Simulation summary

| Compound | Symmetry | System | Method | Remark | Result | lab value |
|---|---|---|---|---|---|---|
| ZnFe$_4$B$_4$Si | Cmmm | nonmagnetic calculation | PBEsol | - | unit-cell parameter a 3.024 Å; b lattice parameter 10.59 Å; lattice constant c 5.314 Å; ρ 7.030 g/cm³; average distance from each atom to its closest neighbor 1.974 Å | - |
| S | Pbam | uniaxial strain ∥ [001]: +1% | PBE+D3(BJ) | doubtful | unit-cell parameter a 4.294 Å; b lattice parameter 7.590 Å; average distance from each atom to its closest neighbor 2.011 Å; smallest first-neighbour distance of sulfur 2.011 Å; maximum distance from S to its first-shell neighbors 2.011 Å | - |
| Fe$_4$BaKAs$_4$ | C2/m | - | PBEsol | - | unit-cell parameter a 13.60 Å; b lattice parameter 3.822 Å; lattice constant c 7.599 Å; ρ 6.115 g/cm³; average distance from each atom to its closest neighbor 2.506 Å; β angle of the conventional unit cell 105.9 deg | - |
| Cr$_4$MnMgO$_8$ | I$\bar{4}$m2 | - | PBE+U | - | unit-cell parameter a 6.049 Å; lattice constant c 8.488 Å | - |
| ZrHfSi$_2$O$_8$ | I$\bar{4}$m2 | - | PBEsol | - | unit-cell parameter a 6.599 Å; lattice constant c 5.972 Å; ρ 5.796 g/cm³; average distance from each atom to its closest neighbor 1.712 Å | - |
| WMoN2 | P-3m1 | +2% biaxial strain in the (11-20) plane | PBEsol | - | unit-cell parameter a 2.862 Å; lattice constant c 5.802 Å; ρ 12.64 g/cm³; average distance from each atom to its closest neighbor 2.184 Å; smallest first-neighbour distance of tungsten 2.182 Å; maximum distance from W to its first-shell neighbors 2.188 Å | - |
| PtCo$_5$Ti$_4$ | P4/mmm | - | PBE | - | unit-cell parameter a 3.027 Å; lattice constant c 14.28 Å; ρ 8.650 g/cm³; average distance from each atom to its closest neighbor 2.502 Å; smallest first-neighbour distance of platinum 2.700 Å; maximum distance from Pt to its first-shell neighbors 3.027 Å | - |
| BeMnPCl | Cm | - | rev-vdW-DF2 | - | unit-cell parameter a 14.95 Å; b lattice parameter 3.654 Å; lattice constant c 6.169 Å; ρ 2.798 g/cm³; average distance from each atom to its closest neighbor 2.224 Å; β angle of the conventional unit cell 113.3 deg | - |
| Ta$_2$O$_5$ | Pmmn | -0.75% (100) biaxial strain | PBE | - | unit-cell parameter a 3.893 Å; b lattice parameter 13.03 Å; lattice constant c 3.876 Å; ρ 7.466 g/cm³; average distance from each atom to its closest neighbor 1.943 Å; smallest first-neighbour distance of oxygen 1.908 Å | unstrained Ta2O5 (orthorhombic): density = 8.27 g/cm³ |
| MgNaAs | P4/nmm | - | PBEsol | - | unit-cell parameter a 4.376 Å; lattice constant c 7.128 Å; ρ 2.974 g/cm³; average distance from each atom to its closest neighbor 2.777 Å | a = 4.417, c = 7.13 Å (diffraction) |
| fluorite-type Al2Cu | Fm-3m | started as Fm-3m | PBEsol | - | unit-cell parameter a 5.738 Å; ρ 4.131 g/cm³; average distance from each atom to its closest neighbor 2.485 Å; smallest separation between any copper atom and another atom 2.485 Å | Al2Cu (θ, tetragonal, I4/mcm): density = 4.34 g/cm³ |
| C | R$\bar{3}$m | -1.6% (0001) biaxial strain | rev-vdW-DF2 | - | unit-cell parameter a 2.426 Å; lattice constant c 20.46 Å; ρ 2.295 g/cm³; average distance from each atom to its closest neighbor 1.401 Å; smallest first-neighbour distance of carbon 1.401 Å; maximum distance from C to its first-shell neighbors 1.401 Å | unstrained C (graphite, P63/mmc): density = 2.2 g/cm³ (single crystal) |
| KLaO$_2$ | P6$_3$/mmc | external pressure of 1 GPa | PBEsol | - | unit-cell parameter a 3.727 Å; lattice constant c 14.24 Å; ρ 4.071 g/cm³; average distance from each atom to its closest neighbor 2.430 Å; smallest first-neighbour distance of lanthanum 2.430 Å; maximum distance from La to its first-shell neighbors 2.430 Å | KLaO2 (α-NaFeO2 type, R-3m) at ambient pressure: density = 4.68 g/cm³ (powder, directly measured, not X-ray density) |
| TaVN2 | P3m1 | -1% uniaxial strain along [0001] | r2SCAN | - | unit-cell parameter a 3.541 Å; lattice constant c 12.52 Å; ρ 9.527 g/cm³; average distance from each atom to its closest neighbor 2.010 Å; smallest first-neighbour distance of vanadium 1.937 Å; maximum distance from V to its first-shell neighbors 2.131 Å | - |
| PbAg$_4$SrO$_4$ | C2 | +3% (010) biaxial strain | PBE | - | unit-cell parameter a 9.195 Å; b lattice parameter 8.572 Å; lattice constant c 6.604 Å; ρ 6.791 g/cm³; average distance from each atom to its closest neighbor 2.155 Å; smallest first-neighbour distance of silver 2.096 Å | - |
| Ag$_2$HOI | Pnma | - | PBEsol | doubtful | unit-cell parameter a 10.68 Å | - |
| BiSbSe2Te | - | sheet | PBE | - | unit-cell parameter a 4.207 Å; b lattice parameter 7.304 Å; average distance from each atom to its closest neighbor 2.905 Å; thickness between the outermost atoms 7.275 Å | - |
| InRbS$_2$ | I$\bar{4}$2d | - | PBEsol | - | unit-cell parameter a 7.362 Å; lattice constant c 8.753 Å; ρ 3.702 g/cm³; average distance from each atom to its closest neighbor 2.664 Å; smallest first-neighbour distance of indium 2.466 Å; maximum distance from In to its first-shell neighbors 2.466 Å | - |
| PbGe$_2$SnTe$_5$ | P3m1 | - | rev-vdW-DF2 | - | unit-cell parameter a 4.266 Å; lattice constant c 17.23 Å; ρ 6.784 g/cm³; average distance from each atom to its closest neighbor 2.957 Å; smallest first-neighbour distance of tellurium 2.875 Å; maximum distance from Te to its first-shell neighbors 3.132 Å | - |
| half-Heusler TiNiSn | F-43m | - | PBE | - | unit-cell parameter a 5.949 Å; ρ 7.108 g/cm³; average distance from each atom to its closest neighbor 2.576 Å; smallest first-neighbour distance of nickel 2.576 Å; maximum distance from Ni to its first-shell neighbors 2.576 Å | a = 5.93 Å (half-Heusler, powder), density = 7.14 g/cm³ (AgAsMg type, powder, X-ray density) |
| ReTiGe | P$\bar{6}$2m | uniaxial strain ∥ [11$\bar{2}$0]: +2% | r2SCAN | - | unit-cell parameter a 6.901 Å; lattice constant c 3.256 Å; ρ 11.23 g/cm³; average distance from each atom to its closest neighbor 2.555 Å; smallest first-neighbour distance of rhenium 2.463 Å; maximum distance from Re to its first-shell neighbors 2.596 Å | - |
| In4YSc3N8 | P3m1 | -1% biaxial strain in the (11-20) plane | r2SCAN | - | unit-cell parameter a 3.587 Å; lattice constant c 21.69 Å; ρ 5.406 g/cm³; average distance from each atom to its closest neighbor 2.133 Å; smallest first-neighbour distance of yttrium 2.184 Å; maximum distance from Y to its first-shell neighbors 2.318 Å | - |
| SnPt2S3Se3 | P3m1 | +1.5% uniaxial strain along [11-20] | r2SCAN+D3(BJ) | - | unit-cell parameter a 3.669 Å; lattice constant c 16.30 Å; ρ 7.290 g/cm³; average distance from each atom to its closest neighbor 2.507 Å; smallest first-neighbour distance of tin 2.664 Å; maximum distance from Sn to its first-shell neighbors 2.681 Å | - |
| cubic MnRb$_2$F$_6$ | - | - | PBEsol | - | unit-cell parameter a 8.464 Å; ρ 3.723 g/cm³; average distance from each atom to its closest neighbor 2.085 Å; smallest first-neighbour distance of manganese 1.821 Å; maximum distance from Mn to its first-shell neighbors 1.821 Å | a = 8.528 Å (powder, experimental value quoted from Hoppe and Hofmann), density = 3.7 g/cm³ (cubic, K2PtCl6 type, flotation) |